Computed values

compound; space group; system; functional; remark; result; observed
niobium tungsten silicide (NbWSi₄); C2/m; (100) surface plane, slab thickness = 16.0 Å; LDA; doubtful: it includes the strain energy of another functional's geometry; surface energy γ 2.37 J/m²; -
MnFe3; Cmmm; (010) surface, 4.0 Å film; PBE; doubtful; "D(E) averaged from about 0.2 eV below to about 0.2 eV above E_F 0.930 states/eV per atom; DOS spin polarization near E_F -23.48 %; maximum local spin moment 2.584 μB"; -
titanium zirconium tin sulfide (TiZr₂SnS₈); C2/m; -; PET-OMat-S (machine-learned potential); -; E_form -1.14 eV per atom; -
Ti₅NbC₃N₃; Cm; -; PET-OMat-S (machine-learned potential); -; E_form -1.26 eV per atom; -
magnesium zinc oxide (MgZnO₂); P3m1; (112̄0) surface plane, slab thickness = 4.9 Å; PBE; -; electron affinity χ 3.51 eV; -
Cd3SSeTe; P3m1; -; Stillinger-Weber (force field); -; average volume per atom 28.6 Å³ per atom; -
cadmium zinc oxide (CdZnO₂); Cm; neutral O monovacancy (site 4 of 6), 36 atoms per supercell, pure elements as reference; SevenNet-0 (machine-learned potential); -; formation enthalpy 3.15 eV; -
tantalum niobium sulfide (TaNbS₄); P6̄m2; -; LDA; doubtful; D(E) averaged from about 0.4 eV below to about 0.4 eV above E_F 0.654 states/eV per atom; -
CdZnSSe; R3m; (112̄0) surface plane, slab thickness = 8.2 Å; PBE; -; surface energy γ 0.20 J/m²; -
θ-aluminium oxide; C2/m; Ga dopant on an Al site (6-fold site), on 1 of 12 sublattice sites; r2SCAN; doubtful: it includes the strain energy of another functional's geometry; energy of substitution 3.03 eV; -
silver palladium oxide (Ag₂PdO₂); Immm; (010) surface plane, slab thickness = 9.1 Å; LAK; -; work function φ 4.98 eV; -
Pt-Au-Cu compound Pt₃Au₂Cu; C2/m; (100) surface plane, slab thickness = 4.2 Å; PBEsol; -; work function φ 5.54 eV; -
magnesium zinc cadmium sulfide (Mg₃Zn₄CdS₈); Pm; -; LDA; -; effective mass of electrons 0.19 mₑ; -
scandium indium aluminum nitride (ScInAl₂N₄); P3m1; (112̄0) surface plane, slab thickness = 5.0 Å; PBEsol; -; ionization energy 4.78 eV; -
NbWAl6; Cmmm; -; rev-vdW-DF2; doubtful; D(E) averaged from about 0.4 eV below to about 0.4 eV above E_F 0.340 states/eV per atom; -
dilithium metasilicate; Cmc2₁; neutral antisite Li on the Si sublattice, simulation box of 36 atoms; r2SCAN; -; "net magnetic moment of the simulation cell (spin only) 3 μB; maximum local spin moment 1.070 μB"; -
SnGeSe₄; C2/m; two-dimensional structure, 1L; PBE+D3(BJ); -; ionization energy 5.72 eV; -
CdGeO3; R-3c; (11-20) surface, 10.6 Å film; LAK; doubtful: it includes the strain energy of another functional's geometry; surface energy γ 0.79 J/m²; -
hafnium titanium nitride (Hf₃Ti₂N₅); C2/m; (100) surface plane, slab thickness = 13.6 Å; PET-MAD-S 1.6 (machine-learned potential); -; surface energy γ 2.78 J/m²; -
GeSSe; C2; -; PBEsol; -; "lattice parameter along the a axis 10.88 Å; b 5.773 Å; c-axis lattice parameter 5.576 Å"; -
Ta-W-Mo compound TaWMo₃; Cm; -; PET-OMat-S (machine-learned potential); -; lowest zone-center optical phonon frequency (negative if imaginary) 134.6 1/cm; -
SiO2; -; (0001) film, about 7 Å thick; PBE; -; "lattice parameter along the a axis 5.029 Å; b 8.711 Å; ⟨d_NN⟩ 1.601 Å; vertical distance between the top and bottom atoms 6.683 Å"; -
rutile titania; P4₂/mnm; (100) surface plane, slab thickness = 4.6 Å; HSE06; -; ionization energy 9.08 eV; TiO2 (P42/mnm): ionisation energy = 7.67 eV (single crystal, (110) face, UPS work function plus XPS valence-band edge)
ZrTiWSi6; P2; neutral Zr vacancy, 36-atom cell; PBEsol; -; D(E) averaged from about 0.4 eV below to about 0.4 eV above E_F 0.342 states/eV per atom; -